Calculated properties

Task: estimate the hybrid DFT (HSE06) result for the S(Sb) defect in Rb2SnSb2 (space group C2/c, #15) (substitution level 1/12).
Answer: calculated widest DOS gap near the Fermi level E_F 0.643 eV, calculated E_LUMO − E_HOMO 0.643 eV, total spin magnetic moment of the cell 1 μ_B and largest atomic spin magnetic moment 0.163 μ_B

Q: What does hybrid DFT (HSE06) give for the Si(Ge)⁰ defect in GeSi11 (space group R3, #146) (48-atom host supercell)?
A: The calculated widest DOS gap near the Fermi level E_F is 0.950 eV and the calculated E_LUMO − E_HOMO is 0.950 eV.

Q: What does hybrid DFT (HSE06) give for the Cd(Al) defect in Sr2AlO3H (space group I4mm, #107) (substitution level 1/9)?
A: The calculated widest DOS gap near the Fermi level E_F is 5.113 eV and the calculated E_LUMO − E_HOMO is 0.000 eV.

Q: What does HSE12s give for Mg2ScNbO6 (space group R3, #146)?
A: The calculated widest DOS gap near the Fermi level E_F is 5.703 eV and the calculated E_LUMO − E_HOMO is 5.703 eV.

Q: What does hybrid DFT (HSE06) give for WMoSe3Te (space group P-3m1, #164)?
A: The calculated widest DOS gap near the Fermi level E_F is 1.191 eV and the calculated E_LUMO − E_HOMO is 1.191 eV.

Q: What does DFT-PBEsol give for the Te(S) defect (next to 2 Hf and 1 Zr) in a sheet of Hf3ZrS8 (substitution level 1/24)?
A: The calculated widest DOS gap near the Fermi level E_F is 0.846 eV and the calculated E_LUMO − E_HOMO is 0.846 eV.

Task: estimate the SCAN result for Ga4Al3P2As5 (space group P1).
Answer: calculated widest DOS gap near the Fermi level E_F 1.703 eV and calculated E_LUMO − E_HOMO 1.703 eV

Task: estimate the DFT (LDA) result for the Cd(In) defect (site 1 of 2) in InGaN2 (space group Cc, #9) (substitution level 1/12).
Answer: calculated widest DOS gap near the Fermi level E_F 0.426 eV and calculated E_LUMO − E_HOMO 0.000 eV
When In0.5Ga0.5N (alloy, wurtzite, P63mc) is measured, the band gap is 1.75 eV (film, 295 K, optical absorption).